Computed values

We ran HSE06+D3 on a freestanding sheet of monoclinic GaCl in C2/m, No. 12 (layer number N = 1) and found that its theoretical band-gap energy is 1.54 eV. When PtAu3In2 in C2/m is calculated with HSE06, the theoretical band-gap energy is 0.00 eV. We ran LDA on tetragonal NiCs₂Cl₅ in I4mm, No. 107 (remark: doubtful: the k-points may have missed a band edge, or a crossing of bands) and found that its theoretical band-gap energy is 0.20 eV. We ran HSEsol on the (101) tetragonal RuCr₂V₃ surface in P4/mmm, No. 123 (d_slab = 11.0 Å) and found that its theoretical band-gap energy is 0.00 eV. We ran AM05 on A15 Mo3Sn in Pm-3n and found that its theoretical band-gap energy is 0.00 eV. We ran r²SCAN on cubic SnFeRuZr in F-43m, No. 216 and found that its theoretical band-gap energy is 0.27 eV. When the (010) surface of KO3I in P21/m (9.6 Å film) is calculated with HSE06@PBE, the theoretical band-gap energy is 4.63 eV. Experimentally, bulk KO3I (P1) has an optical gap of 4.02 eV (single crystal, 298 K, optical absorption edge). When the (10-10) trigonal RhNaRb₂Cl₆ surface in P-3m1, No. 164 (d_slab = 12.0 Å) is calculated with PBEsol, the theoretical band-gap energy is 1.76 eV. When the (010) orthorhombic Al₂BAs₃ surface in Imm2, No. 44 (d_slab = 17.1 Å) is calculated with HSE06, the theoretical band-gap energy is 1.21 eV. We ran r²SCAN on the (010) monoclinic AlGaS₂Se surface in Cm, No. 8 (d_slab = 7.5 Å) and found that its theoretical band-gap energy is 2.48 eV. We ran HSE06 on the (10-10) hexagonal Zn₃PtY₃Si₂ surface in P-62m, No. 189 (d_slab = 17.6 Å) and found that its theoretical band-gap energy is 0.00 eV. We ran PBEsol on the (10-11) surface of YSi2 in P6/mmm (15.7 Å film) and found that its theoretical band-gap energy is 0.00 eV. As measured, bulk YSi2 (phase not stated) has a band gap of 0 eV (metallic, no gap). We ran PBEsol on orthorhombic NiHfSc in Pnma, No. 62 and found that its theoretical band-gap energy is 0.00 eV. When the (10-10) surface of Sc3Ru3Ge2Si in P-62m (6.0 Å film) is calculated with PBEsol, the theoretical band-gap energy is 0.00 eV. We ran HSE06 on the (100) tetragonal In₂PdPtBa surface in P4/nmm, No. 129 (d_slab = 4.7 Å) and found that its theoretical band-gap energy is 0.00 eV. We ran SOGGA on the (010) surface of Mn2Pt6Ni in Fmmm (11.3 Å film) (remark: not the ground state) and found that its theoretical band-gap energy is 0.00 eV. We ran HSE06 on rock-salt SnTe and found that its theoretical band-gap energy is 0.28 eV. Experimentally, it has a band gap of 0.2 eV. When Pt4Cu2InGa in I4/mmm is calculated with HSE06, the theoretical band-gap energy is 0.00 eV. When the (001) CrB-type NiB surface (d_slab = 7.4 Å) is calculated with PBEsol, the theoretical band-gap energy is 0.00 eV. Measurements on bulk NiB (Cmcm) find a band gap of 0 eV (metallic, no gap). We ran PBEsol+DMFT on the (11-20) surface of HCoOCl in P63mc (6.6 Å film) and found that its theoretical band-gap energy is 4.84 eV. When the (110) surface of BaMnAs2O8 in C2/m (8.9 Å film) is calculated with r2SCAN+rVV10 (remark: not the ground state), the theoretical band-gap energy is 1.80 eV. We ran r²SCAN on tetragonal PbFe₂Mn₄Si in P-4m2, No. 115 and found that its theoretical band-gap energy is 0.00 eV. When the (100) orthorhombic Al₂O₃ surface in Cmc2₁, No. 36 (d_slab = 9.7 Å) is calculated with HSE06, the theoretical band-gap energy is 4.03 eV. Measurements on bulk Al2O3 (phase not stated) find a band gap of 8.8 eV (direct). When rhombohedral Ga₃ZnCo₄ in R-3m, No. 166 is calculated with r²SCAN, the theoretical band-gap energy is 0.00 eV.